Calculated properties

Conduction electrons in C<sub>4</sub>H<sub>2</sub>KN<sub>3</sub>O (space group P2<sub>1</sub>/c) was studied in r²SCAN + SOC (remark: The electrons are so heavy that they may hop rather than move in bands, which the calculation assumes), where its Seebeck coefficient (1e+18 cm⁻³ doping, 900 K) equals -775 uV/K, its Seebeck coefficient (1e+19 cm⁻³ doping, 900 K) equals -577 uV/K, its Seebeck coefficient (1e+20 cm⁻³ doping, 900 K) equals -378 uV/K and its Seebeck coefficient (1e+21 cm⁻³ doping, 900 K) equals -172 uV/K. LaCuOTe (space group P4/nmm) (geometry: r2SCAN) was studied in G0W0 from PBE, where its theoretical E<sub>g</sub> equals 2.33 eV. When it is measured, the band gap is 2.29 eV (powder, 293 K, diffuse reflectance). Ag<sub>2</sub>Mn<sub>2</sub>InS<sub>6</sub> (space group C2/m) was studied in r²SCAN + SOC, where its silver orbital moment m<sub>orb</sub> for the [1 0 −0.36] spin direction equals 0.009 Bohr magnetons. Within r²SCAN + SOC, MnFeRh<sub>6</sub> (space group P4/mmm) is found to have an orbital magnetic moment of manganese with spins along c of 0.020 Bohr magnetons, an orbital magnetic moment of iron with spins along c of 0.058 Bohr magnetons, an orbital moment of Mn for a-axis magnetisation of 0.023 Bohr magnetons and an orbital moment of Fe for a-axis magnetisation of 0.062 Bohr magnetons. MgPt4Zn8 (space group I4/mmm) was studied in r2SCAN, where its electric field gradient V<sub>zz</sub> at Pt equals -18.7 ×10²¹ V/m² and its η<sub>Q</sub>(Pt) equals 0.16. MgRh<sub>2</sub>Pt (space group Imma) was studied in r2SCAN, where its electric field gradient V<sub>zz</sub> at Pt equals 10.1 ×10²¹ V/m² and its η<sub>Q</sub>(Pt) equals 0.08. Within r2SCAN, LaMgPt<sub>2</sub>Ge<sub>2</sub> (space group P-3m1) is found to have an electric field gradient V<sub>zz</sub> at Pt of 16.4 ×10²¹ V/m² and a η<sub>Q</sub>(Pt) of 0.00. SrO-terminated SrTiO<sub>3</sub> (001) covered by Sb (0001) was studied in r²SCAN+rVV10 (remark: this method failed a lab check: a work of adhesion's change between two substrates), where its contact angle (CA) equals 86 degrees. a-Ge<sub>0.69</sub>Bi<sub>0.24</sub>Al<sub>0.07</sub>O<sub>1.85</sub> was studied in r2SCAN (remark: a learned potential made the glass), where its total dielectric constant (electronic + ionic) equals 10.614. Interstitial Lu (Lu<sub>i</sub>) in Lu<sub>2</sub>WO<sub>6</sub> (space group P2/c) (Δμ at the growth limit of lowest defect ΔH<sub>f</sub>) was studied in r²SCAN with HSE06 band edges, where its defect formation enthalpy with the Fermi energy at midgap equals 2.10 eV. Within r²SCAN with HSE06 band edges, a substitutional Mn impurity at the Mg site (MnMg) in double perovskite La<sub>2</sub>MgTiO<sub>6</sub> (remark: further charges may be stable) is found to have a (+2/+5) thermodynamic transition level above the valence band edge of 0.19 eV. NbCoPd (space group Cmcm) was studied in r²SCAN + SOC, where its anisotropy constant K equals 0.14 MJ/m³ and its magnetic anisotropy energy (MAE) equals 0.037 meV per magnetic atom.